Simulation summary

trigonal SnSSe (#156), antimony atom occupying a sulfur lattice site (site 2 of 3), 1 in every 12 substituted
functional: PBE+D3(BJ)
remark: doubtful: the moment doesn't fit the electron count, so bands are partly filled on this k-mesh
net spin magnetic moment per cell: 0.695 Bohr magnetons
highest spin moment of any atom: 0.085 Bohr magnetons

3R-niobium disulphide (#160), free-standing 2D crystal, 4-layer stack
functional: PBE+D3(BJ)
mean NN distance: 2.467 angstrom
separation of the outermost nuclei along the surface normal: 20.92 angstrom
mean interlayer distance: 5.925 angstrom

Z phase (CrNbN), molybdenum atom occupying a chromium lattice site, 1 in every 8 substituted
functional: PBEsol
remark: doubtful: it includes the strain energy of another functional's geometry
substitutional energy: 0.00 eV

monoclinic zirconium titanate (#12), vanadium atom occupying a titanium lattice site, 1 in every 6 substituted
functional: r2SCAN
unit-cell edge length a: 12.74 angstrom
lattice parameter b: 3.869 angstrom
c-axis length: 6.777 angstrom
mean dopant-site bond length (CN = 5): 1.922 angstrom
change in average atomic volume: -0.283 %

3R-copper indium oxide, neutral vacant oxygen site, 28-atom supercell, elemental reference states
functional: PBE
remark: doubtful: it includes the strain energy of another functional's geometry
energy of formation: 3.20 eV

2H-tungsten disulphide, neutral hydrogen interstitial defect, simulation box of 24 atoms
functional: r2SCAN+D3(BJ)
greatest distance moved by any host atom: 0.086 angstrom

Ta2Ag3W3 (R-3m)
functional: PET-OMat-S (machine-learned potential)
enthalpy of formation: 0.74 eV per atom

ferruccite (NaBF4) (Cmcm), (001) surface, 10.4 Å film
functional: r2SCAN
E_surf: 0.19 J m-2

orthorhombic AuRbSe (#63), neutral rubidium on the gold site, +1.5% biaxial strain in the (001) plane, 24-atom supercell
functional: PBEsol
theoretical maximum gap around the Fermi energy: 1.597 eV
theoretical occupied-unoccupied gap: 1.597 eV

monoclinic Mo3WO12 (#6), nitrogen atom occupying an oxygen lattice site (site 10 of 12), 8.33% N-doped
functional: revPBE
net spin magnetic moment per cell: 1 Bohr magnetons
highest spin moment of any atom: 0.298 Bohr magnetons

rhombohedral LuRbOS (#160)
functional: PBEsol
remark: doubtful: it includes the strain energy of another functional's geometry
enthalpy of formation: -2.31 eV per atom

cubic ReW3 (#223), neutral vacant tungsten site, simulation box of 32 atoms
functional: PBEsol
average nearest-neighbor outward relaxation at the defect site: -0.038 angstrom
greatest distance moved by any host atom: 0.141 angstrom

hexagonal Y4Sb2S3 (#187)
functional: SevenNet-l3i5 (machine-learned potential)
elastic constant C44: 31.11 GPa
highest Γ-point phonon frequency of the simulation cell: 319.7 cm^-1
Poisson's ratio (Hill): 0.367
polycrystalline longitudinal sound velocity: 4.112 km/s
transverse acoustic velocity vT in polycrystalline form: 1.882 km/s
Debye characteristic temperature from elastic data: 208.2 K

tetragonal Ni2SrGe2 (#139), (100) face, 12.4 Å thin film
functional: PBEsol
density of states within about 0.2 eV of the Fermi energy: 0.639 states/eV per atom

trigonal HfSeTe (#156), free-standing 2D crystal, layer count 1
functional: r2SCAN
density of states within about 0.2 eV of the Fermi energy: 0.131 states/eV per atom

trigonal Ga4Te2SeS (#156), neutral vacant selenium site (site 1 of 2), 48-atom supercell, elemental reference states
functional: PBE+D3(BJ)
energy of formation: 3.08 eV

rhombohedral Cu3Au (#166), (11-20) face, 5.4 Å thin film
functional: PBEsol
mean NN distance: 2.456 angstrom
slab thickness between the outermost nuclei: 4.277 angstrom
minimum atomic pair distance r_min: 2.395 angstrom

monoclinic ZrHfSe2Te2 (#10), free-standing 2D crystal, layer count 1
functional: rev-vdW-DF2
remark: doubtful: it includes the strain energy of another functional's geometry
enthalpy of formation: -1.05 eV per atom

La2Sn (P63/mmc)
functional: PET-MAD-S 1.6 (machine-learned potential)
volume: 31.5 Å^3/atom

monoclinic Ge4Si3C (#8), (010) face, 9.4 Å thin film
functional: SCAN
conduction band minimum below the vacuum level: 4.67 eV

cubic GaNi3 (#221)
functional: PBE+D2
density of states within about 0.2 eV of the Fermi energy: 0.929 states/eV per atom
average band velocity magnitude at EF: 2.355 10⁵ m/s
spin polarization near the Fermi level: -39.33 %
highest spin moment of any atom: 0.261 Bohr magnetons

trigonal ZrSiC2 (#156), (11-20) face, 8.2 Å thin film
functional: PBEsol
remark: doubtful: the cells may differ in a second way, such as a distortion that only some of them made, so their differences needn't come from the stated change
E_surf: 1.32 J m-2

tetragonal CdHgTe2 (#122)
functional: LDA
bulk modulus: 49 GPa

awaruite (Ni3Fe)
functional: EAM (force field)
volume: 11.1 Å^3/atom
experimental value: volume = 11.14 Å³/atom (diffraction)

Bi2Sb2SeS2Te3, sheet
functional: MACE-MPA-0+D3(BJ) (machine-learned potential)
highest Γ-point phonon frequency of the simulation cell: 243.4 cm^-1
mixing enthalpy ΔH_mix with respect to Bi2Sb2Se3Te3 and Bi2Sb2S3Te3 in the same 2D structure: -3.496 meV atom⁻¹

monoclinic SnBaS2 (#14), (010) face, 17.8 Å thin film
functional: AM05
IP: 3.20 eV

CsCl-type AlIr
functional: LDA
volume: 13.1 Å^3/atom

monoclinic MoZrSeTe3 (#6)
functional: rev-vdW-DF2
mean interatomic distance between zirconium and its 6 nearest neighbouring atoms: 2.834 angstrom

As4S3Se3 (Cm), sheet, 1 layer
functional: PBE0@PBE
remark: doubtful
IP: 5.97 eV

WMoSTe3 (Pmc21), sheet, 1 layer
functional: rev-vdW-DF2
remark: doubtful
IP: 4.85 eV

monoclinic ZnBeSTe (#8), (010) face, 3.9 Å thin film
functional: HSE06@PBE
conduction band minimum below the vacuum level: 2.48 eV

tetragonal aluminum orthophosphate (#82), (100) face, 7.6 Å thin film
functional: PBEsol
E_surf: 1.15 J m-2